First-principles data

At the DFT (PBE) level, ZrMo5N6 (space group C2/m) shows a mean distance from the Mo site to its 6 nearest neighbours of 2.186 Å.
At the rev-vdW-DF2 level, AlB2N3 (space group P-3m1) shows an energy of formation of -0.61 eV/atom.
According to DFT-LDA, Al2Ga3N3P2 (space group R3m) (remark: doubtful) has a density of states within about 0.2 eV of the Fermi level of 0.076 states/eV per atom.
According to SevenNet-0 (machine-learned potential), TiMo2SnTe8 (space group C2/m) has a bulk modulus of 18 GPa.
According to optB86b-vdW, RuCo2PtSi8 (space group Pmmm) has a density of states within about 0.4 eV of the Fermi level of 0.330 states/eV per atom.
At the DFT (PBEsol) level, WMo (space group Cmmm) (+1.6% biaxial strain in the (100) plane) shows a lowest optical phonon at the zone centre (negative if imaginary) of 142.1 cm⁻¹.
According to PBEsol+SOC, IrAgCuAl9 (space group P4mm) (+1.5% biaxial strain in the (001) plane) has a density of states within about 0.4 eV of the Fermi level of 0.350 states/eV per atom.
According to PET-OMat-S (machine-learned potential), KFeS2 (space group C2/c) has a volume of 24.1 Å³/atom. In the lab, it shows a volume of 24.80 Å³/atom (diffraction).
According to GFN1-xTB (tight binding), SnSi3 (space group R3m) (+1.5% biaxial strain in the (0001) plane, other dimensions held) has an energy relative to the unstrained cell of 4.868 meV/atom and a mean in-plane stress, positive in tension of 2.039 GPa.
At the DFT (PBEsol) level, a nanosheet of MnMgSSe (remark: not the ground state) shows a net moment of 1.25 μB/atom.
At the DFT (PBE) level, KLaZr2O6 (space group Pmm2) shows a lattice constant a of 4.138 Å, a lattice constant b of 8.372 Å, a lattice constant c of 4.194 Å, a density of 5.218 g/cm³ and a mean distance to the nearest neighbour of 2.193 Å.
According to DFT (PBE), GaNbS4 (space group R-3m) (remark: doubtful: it includes the strain energy of another functional's geometry) has an energy of formation of -0.40 eV/atom.
According to DFT (PBEsol), TaNbW2Mo2 (space group Amm2) (-0.8% biaxial strain in the (100) plane) has a lattice constant a of 3.195 Å, a lattice constant b of 4.484 Å, a lattice constant c of 13.35 Å, a density of 14.47 g/cm³, a mean distance to the nearest neighbour of 2.709 Å and a shortest distance from Mo to its first shell of neighbours of 2.687 Å.
According to DFT (PBEsol), Na2AgI3 (space group P-3m1) has an energy of formation of -1.03 eV/atom.
According to r²SCAN+D3(BJ), Ga2AlBN4 (space group Pmm2) has a mean electron mass of 0.30 m_e.
According to DFT-LDA, AlW3 (space group Fm-3m) (remark: doubtful) has a mean Fermi velocity of 4.752 10⁵ m/s.
At the DFT (PBE) level, high tridymite (SiO2) (+0.8% biaxial strain in the (10-10) plane) shows a volume of 17.7 Å³/atom. In experiments on unstrained SiO2 (P63/mmc), the volume is 15.23 Å³/atom (diffraction).
At the HSE03 level, a sheet of SnGePCl (+2.25% biaxial strain in its plane) shows an ionization energy of 5.79 eV.
At the r2SCAN meta-GGA level, HfTaNbZrO8 (space group Cmm2) (+1% uniaxial strain along [100]) shows a longest distance from Ta to its first shell of neighbours of 2.019 Å and a mean transverse strain of -0.158 %.
At the DFT (PBEsol) level, Cs2Cu2TiSe4 (space group P42/mcm) (at 1 GPa) shows a volume of 25.7 Å³/atom. Experiment gives Cs2Cu2TiSe4 (P42/mcm) at ambient pressure a volume of 27.08 Å³/atom (153 K, diffraction).
At the DFT-LDA level, ScYN2 (space group P4/mmm) shows an energy of formation of -2.12 eV/atom.
At the rigid-ion Morse (force field) level, BaSrTi2O6 (space group Fm-3m) (+1.12% shear strain between [001] and [110]) shows an energy relative to the unstrained cell of 0.626 meV/atom and a shear stress of 1.437 GPa.
According to DFT (PBE), a nanosheet of CoMoS2Se2 (+1.5% uniaxial strain in its plane, at right angles to a shortest lattice vector) has a density of states within about 0.2 eV of the Fermi level of 0.531 states/eV per atom, a spin polarisation near the Fermi level of 61.45 %, a largest spin moment on one atom of 0.781 μB, an energy relative to the unstrained cell of 1.316 meV/atom and a uniaxial stress, positive in tension of 0.987 N/m.
According to DFT (PBEsol), Cd4SeTe3 (space group Pmm2) (-3% biaxial strain in the (100) plane) has a mean electron mass of 0.06 m_e.